DFT results

crystal & space group & case & lab value & theory & remark & result \\
\hline
K$_2$AgBi & Cmcm & +1.5% uniaxial strain along [100], other dimensions held & - & DFT (PBEsol) & - & reciprocal of the direction-averaged inverse hole effective mass 1.273 m0 \\
Ge$_2$SiC & P$\bar{4}$m2 & - & - & r2SCAN meta-GGA & - & DOS within ~0.2 eV of E$_F$ 0.049 states/eV per atom \\
cubic LaAlO$_3$ & Pm$\bar{3}$m & - & LaAlO3 (perovskite, R-3c): band gap = 5.6 eV & PBE0@PBE & - & computed minimum direct band gap 6.005 eV \\
W$_2$MoSi$_6$ & C2/m & +0.5% biaxial strain in the (001) plane & - & DFT (PBEsol) & doubtful: the average over energy may be far from the value at the Fermi level itself, and can even change the other way & DOS within ~0.2 eV of E$_F$ 0.088 states/eV per atom \\
RuNi$_3$Si$_4$ & Pm & - & - & MACE-MPA-0 (machine-learned potential) & - & E$_{form}$ -0.5 eV/atom \\
HfWO$_5$ & I4mm & - & - & LDA+U & - & computed minimum direct band gap 1.321 eV \\
half-Heusler MgNiBi & F-43m & - & - & CHGNet 0.3.0 (machine-learned potential) & - & minimum optical phonon frequency ω$_{min}$ at the Γ point (imaginary modes negative) 82.26 1/cm \\
VNBr & Cmmm & at 6 GPa & - & DFT (PBE) & - & DOS within ~0.2 eV of E$_F$ 0.417 states/eV per atom; spin polarisation in the vicinity of the Fermi level 57.66 %; max. atomic spin moment m$_s$ 0.729 μ_B \\
CdCuO$_2$ & R3m & - & - & DFT (PBE) & - & cell volume per atom 14 Å3/atom \\
Mg2GeSiN4 & Pc & - & - & DFT (PBE) & - & cell volume per atom 11 Å3/atom \\
NaAlSiO$_4$ & P6$_3$ & - & - & DFT (PBE) & - & computed band-gap energy 4.2 eV \\
SnHgSeTe & Pmm2 & - & - & DFT-LDA & - & DOS within ~0.2 eV of E$_F$ 0.228 states/eV per atom; Fermi-surface average of v$_F$ 6.776 10⁵ m/s \\
ordered ZnTe$_{0.75}$S$_{0.25}$ & Cc & P1 order with 42% unlike pairs & - & PET-OMAD-S (machine-learned potential) & - & bulk modulus B 53 GPa \\
TeSi$_3$O$_8$ & C2 & - & - & HSE06@PBE & - & computed minimum direct band gap 5.338 eV \\
Hg$_6$S$_2$SeTe$_3$ & Cm & - & - & SevenNet-0 (machine-learned potential) & - & cell volume per atom 32 Å3/atom \\
TiMoN$_2$ & P6$_3$/mmc & -1% biaxial strain in the (0001) plane & - & DFT (PBE) & - & minimum optical phonon frequency ω$_{min}$ at the Γ point (imaginary modes negative) 129.7 1/cm \\
rock-salt ScN & Fm$\bar{3}$m & - & band gap = 0.9 eV & r2SCAN meta-GGA & - & computed band-gap energy 0.3 eV \\
NiAs-type BiPt & P63/mmc & - & - & DFT (PBE) & - & DOS within ~0.2 eV of E$_F$ 0.482 states/eV per atom; Fermi-surface average of v$_F$ 8.702 10⁵ m/s; directionally averaged bare plasma frequency 6.987 eV; Drude plasma frequency for light polarized in the basal plane 7.269 eV; ħω_p,c 6.386 eV; direction-averaged ρλ 9.915 10⁻¹⁶ Ω m² \\
rock-salt KBr & Fm-3m & - & shear modulus = 7.9 GPa (rock salt, single crystal, 300 K, Hill average of single-crystal constants, ultrasonic pulse), Young's modulus = 27 GPa, C11 = 35 GPa (single crystal, 298 K, adiabatic), C12 = 5.8 GPa (adiabatic), C44 = 5.1 GPa (cubic, single crystal, 298 K) & PBE+D3(BJ) & - & G$_{VRH}$ 8.39 GPa; Hill Young's modulus E$_H$ 21.45 GPa; C$_{11}$ 40.18 GPa; C$_{12}$ 4.08 GPa; C$_{44}$ 4.74 GPa \\
ordered Si$_{0.125}$Ge$_{0.875}$ & P$\bar{4}$3m & - & - & HSE06 hybrid DFT & doubtful: the step to a band edge, which was taken from another method's bands, may not hold here & computed band-gap energy 0.8 eV \\
Al3PAs2 & Imm2 & -0.5% uniaxial strain along [010] & - & DFT (PBEsol) & doubtful & m$_e$* 0.31 m0 \\
Hf3MoN2 & Cc & - & - & DFT (PBE) & - & computed band-gap energy 0.0 eV \\
PbVS$_3$ & Pm$\bar{3}$m & - & - & DFT (PBEsol) & - & DOS within ~0.2 eV of E$_F$ 0.676 states/eV per atom \\
ordered Zn$_{0.25}$Cd$_{0.75}$O & P$\bar{4}$3m & - & Zn0.25Cd0.75O (alloy, Fm-3m): optical gap = 2.8 eV & HSE06 hybrid DFT & - & computed band-gap energy 1.2 eV \\
ordered In$_{0.25}$Sc$_{0.25}$Al$_{0.5}$N & P3m1 & at 9 GPa & - & DFT (PBE) & - & static k value 11 \\
KLiTaNbO6 & R3 & - & - & DFT (PBEsol) & - & E$_{form}$ -2.7 eV/atom \\
In2CO & P4/mmm & -1% biaxial strain in the (001) plane & - & DFT (PBE) & - & cell volume per atom 14 Å3/atom \\
BiAs$_3$Se$_2$Te$_4$ & - & two-dimensional structure, on the lattice of BiSb3Se2Te4 & - & PET-MAD-S 1.6 (machine-learned potential) & without LO-TO splitting & maximum zone-center phonon frequency (no LO-TO splitting) 202 1/cm \\
Rb$_2$Zr$_2$O$_5$ & P4/mmm & - & - & DFT (PBE) & - & G$_{VRH}$ 40.66 GPa; Hill Young's modulus E$_H$ 104.9 GPa; C$_{11}$ 162.6 GPa; C$_{12}$ 113.0 GPa; C$_{13}$ 40.78 GPa \\
NbW$_3$Se$_8$ & Pmm2 & -2% biaxial strain in the (010) plane & - & DFT-LDA & - & computed band-gap energy 0.0 eV \\
WTe$_2$ & - & two-dimensional structure, +1.6% uniaxial strain in its plane, at right angles to a shortest lattice vector & - & DFT (PBEsol) & without LO-TO splitting & maximum zone-center phonon frequency (no LO-TO splitting) 247 1/cm \\
PbCdSe$_2$ & R3m & - & - & SevenNet-l3i5 (machine-learned potential) & - & E$_{form}$ -0.5 eV/atom \\